Simulation summary

beta-Ge3N4
functional: DFT (PBE)
remark: without LO-TO splitting
top zone-centre optical mode: 866 1/cm
measured: Ge3N4 (Fd-3m): highest zone-centre phonon 856 cm⁻¹ (powder, Raman spectroscopy)

zinc-blende AlP (space group F-43m)
functional: DFT (PBE)
remark: without LO-TO splitting
top zone-centre optical mode: 427 1/cm
measured: zone-centre TO phonon 54.6 meV (300 K)

Ga2Al2P3As (space group Amm2), +2.4% uniaxial strain along [010]
functional: DFT (PBE)
remark: without LO-TO splitting
top zone-centre optical mode: 410 1/cm

CdZnSn2O6 (space group R3)
functional: MACE-MPA-0+D3(BJ) (machine-learned potential)
remark: without LO-TO splitting
top zone-centre optical mode: 603 1/cm

ordered Ba0.5Sr0.5NbO3 (space group P4/mmm, no. 123)
functional: MACE-MPA-0 (machine-learned potential)
remark: without LO-TO splitting
top zone-centre optical mode: 576 1/cm

PbGe3 (space group P63mc, no. 186)
functional: PET-MAD-S 1.6 (machine-learned potential)
remark: without LO-TO splitting
top zone-centre optical mode: 254 1/cm

full-Heusler VFe2Al, +2% biaxial strain in the (110) plane
functional: WC
remark: without LO-TO splitting
top zone-centre optical mode: 393 1/cm

ε-TiH2, +0.5% biaxial strain in the (110) plane
functional: PET-OMat-S (machine-learned potential)
remark: without LO-TO splitting
top zone-centre optical mode: 1291 1/cm

CdF2, atomically thin sheet, +1.6% uniaxial strain along a shortest lattice vector
functional: r2SCAN meta-GGA
remark: without LO-TO splitting
top zone-centre optical mode: 322 1/cm

Al6PAs5 (space group P3m1)
functional: GFN1-xTB (tight binding)
remark: without LO-TO splitting
top zone-centre optical mode: 420 1/cm

Au2AgPd (space group P-6m2, no. 187)
functional: SevenNet-l3i5 (machine-learned potential)
remark: without LO-TO splitting
top zone-centre optical mode: 165 1/cm

S (space group P3121, no. 152)
functional: PBE+D3+SOC
remark: doubtful: it relaxed to a cell whose proportions differ from the given one's by over 8%; without LO-TO splitting
top zone-centre optical mode: 462 1/cm
measured: S (Fddd): highest zone-centre phonon 476.8 cm⁻¹ (vibrational spectroscopy below 20 K)

BaSrTi2O6 (space group R3m)
functional: DFT-LDA
remark: without LO-TO splitting
top zone-centre optical mode: 816 1/cm

LiAlPBr (space group R3m, no. 160)
functional: PET-OMAD-S (machine-learned potential)
remark: without LO-TO splitting
top zone-centre optical mode: 530 1/cm

MoSi2-type Au2Al (space group I4/mmm, no. 139)
functional: DFT (PBEsol)
remark: without LO-TO splitting
top zone-centre optical mode: 200 1/cm

Pb2Ga (space group I4/mmm, no. 139)
functional: MACE-MPA-0 (machine-learned potential)
remark: without LO-TO splitting
top zone-centre optical mode: 100 1/cm

SbB2N3 (space group C2/m)
functional: PET-OMat-S (machine-learned potential)
remark: doubtful: it relaxed to a cell whose proportions differ from the given one's by over 8%; without LO-TO splitting
top zone-centre optical mode: 1259 1/cm

Pt7Cu3 (space group C2)
functional: PET-OMat-S (machine-learned potential)
remark: without LO-TO splitting
top zone-centre optical mode: 196 1/cm

ordered Zr0.5Ti0.5Mo2N3 (space group P-3m1, no. 164)
functional: PET-OMAD-S (machine-learned potential)
remark: without LO-TO splitting
top zone-centre optical mode: 956 1/cm

HfSi3O8 (space group C222, no. 21)
functional: DFT (PBEsol)
remark: without LO-TO splitting
top zone-centre optical mode: 926 1/cm

Mg3GeO4 (space group Cm, no. 8)
functional: rev-vdW-DF2
remark: without LO-TO splitting
top zone-centre optical mode: 602 1/cm

ordered CuTe0.5Se0.5 (space group P-6m2, no. 187), -3% biaxial strain in the (0001) plane, other dimensions held
functional: MACE-MPA-0 (machine-learned potential)
remark: doubtful: it relaxed to a cell whose proportions differ from the given one's by over 8%; without LO-TO splitting
top zone-centre optical mode: 155 1/cm

SnCO4 (space group P2)
functional: DFT (PBEsol)
remark: without LO-TO splitting
top zone-centre optical mode: 1328 1/cm

RuPdAl2 (space group P4/mmm, no. 123)
functional: DFT-LDA
remark: without LO-TO splitting
top zone-centre optical mode: 400 1/cm